Computed values

orthorhombic O6 Si2 Ti1 in C222, at 3 GPa
functional: PBE
cell volume per atom: 15.5 A^3/atom

La3Pb7 in Cmmm
functional: PET-MAD-S 1.6 (machine-learned potential)
cell volume per atom: 31.0 A^3/atom

LaYAl2O6 in R32, +2.4% uniaxial strain along [0001]
functional: PBEsol
cell volume per atom: 10.7 A^3/atom

hexagonal Mo1 S4 Zr1 in P$\bar{6}$m2
functional: GFN1-xTB (tight binding)
remark: doubtful: it relaxed to a cell whose proportions differ from the given one's by over 8%
cell volume per atom: 19.5 A^3/atom

hexagonal Hf1 N2 W1 in P$\bar{6}$m2, at 8 GPa
functional: PBEsol
cell volume per atom: 10.4 A^3/atom

CoRh2CuAl8 in Cmmm, -3% biaxial strain in the (100) plane
functional: CHGNet 0.3.0 (machine-learned potential)
remark: doubtful: it relaxed to a cell whose proportions differ from the given one's by over 8%
cell volume per atom: 15.6 A^3/atom

orthorhombic Bi2 O6 Pb1 Zr1 in Pmm2
functional: PBEsol
cell volume per atom: 17.2 A^3/atom

wurtzite zinc monosulfide, -0.5% biaxial strain in the (0001) plane
functional: PBEsol+D3(BJ)
cell volume per atom: 18.6 A^3/atom
measured: unstrained ZnS (P63mc): volume = 19.81 Å³/atom (diffraction)

tetragonal Al2 As7 B3 Ga2 in I$\bar{4}$m2, at 2.5 GPa
functional: PBEsol
cell volume per atom: 18.1 A^3/atom

fcc metallic silver
functional: LDA
cell volume per atom: 16.0 A^3/atom
measured: volume = 16.87 Å³/atom (diffraction)

monoclinic Nb3 O8 V1 in P2/m, -4.5% biaxial strain in the (001) plane
functional: PBE
cell volume per atom: 11.1 A^3/atom

orthorhombic B4 Co3 Ni5 in Amm2, -2% biaxial strain in the (001) plane
functional: PET-OMat-S (machine-learned potential)
cell volume per atom: 8.5 A^3/atom

B2 thallium monobromide
functional: optB86b-vdW
cell volume per atom: 31.1 A^3/atom
measured: volume = 31.52 Å³/atom (diffraction)

trigonal N3 Ta2 V1 in P$\bar{3}$m1, at 1.5 GPa
functional: PBEsol
cell volume per atom: 9.8 A^3/atom

cubic Fe3 N1 Re1 in Pm$\bar{3}$m
functional: PBEsol
cell volume per atom: 10.5 A^3/atom

trigonal Ag1 Cl2 Cs1 in P$\bar{3}$m1
functional: PW91
cell volume per atom: 30.4 A^3/atom
measured: Ag1 Cl2 Cs1 (Cmcm): volume = 29.84 Å³/atom (diffraction)

trigonal LaYO$_3$ (lanthanum yttriate) in P3m1, +0.75% biaxial strain in the (10-10) plane
functional: MACE-MPA-0 (machine-learned potential)
cell volume per atom: 15.3 A^3/atom

rock-salt AgCl in Fm-3m
functional: PBE
cell volume per atom: 21.8 A^3/atom
measured: volume = 21.33 Å³/atom (diffraction)

SnSi3C4 in P3m1
functional: PBE
cell volume per atom: 11.9 A^3/atom

trigonal As1 In3 Sb2 in P3m1
functional: PBE
cell volume per atom: 34.2 A^3/atom

tetragonal Ga1 In1 O3 in I4/mcm
functional: PBE
cell volume per atom: 11.3 A^3/atom
measured: Ga1 In1 O3 (P63/mmc): volume = 11.42 Å³/atom (diffraction)

monoclinic Ru1 S4 Ta1 in P2$_1$/c
functional: CHGNet 0.3.0 (machine-learned potential)
cell volume per atom: 17.4 A^3/atom

InGaP2 in Cm, +0.75% uniaxial strain along [100]
functional: GFN1-xTB (tight binding)
cell volume per atom: 24.2 A^3/atom

tetragonal ordered BaZr$_{0.5}$Ti$_{0.5}$O$_3$ in P4mm, -1.5% biaxial strain in the (110) plane
functional: PET-OMAD-S (machine-learned potential)
cell volume per atom: 13.4 A^3/atom

rhombohedral ordered In$_{0.5}$Ga$_{0.5}$As$_{0.5}$Sb$_{0.5}$ in R3m
functional: PET-OMat-S (machine-learned potential)
cell volume per atom: 30.2 A^3/atom

orthorhombic ordered InTe$_{0.5}$S$_{0.5}$ in Ima2, +1% uniaxial strain along [100]
functional: MACE-MPA-0 (machine-learned potential)
remark: doubtful: it relaxed to a cell whose proportions differ from the given one's by over 8%
cell volume per atom: 32.3 A^3/atom

PtPb4 in P4/nbm, at 3 GPa
functional: PBEsol
cell volume per atom: 25.4 A^3/atom
measured: PtPb4 (P4/nbm) at ambient pressure: volume = 26.55 Å³/atom (diffraction)

Co2Ni2Pd in R-3m
functional: PBEsol
cell volume per atom: 11.4 A^3/atom

cubic KNbO$_3$ (potassium metaniobate) in Pm$\bar{3}$m, +1.5% biaxial strain in the (001) plane
functional: PBEsol
cell volume per atom: 13.0 A^3/atom
measured: unstrained KNbO3 (P4mm): volume = 12.98 Å³/atom (diffraction)

orthorhombic ordered Mg$_{0.5}$Hg$_{0.5}$O in Pmn2$_1$
functional: PBEsol
cell volume per atom: 14.3 A^3/atom

tetragonal Mo1 O6 Sr2 Ti1 in P4/mmm
functional: PET-OMat-S (machine-learned potential)
cell volume per atom: 12.8 A^3/atom

tetragonal C1 Mg2 Na2 S1 in P4mm
functional: PET-MAD-S 1.6 (machine-learned potential)
cell volume per atom: 18.2 A^3/atom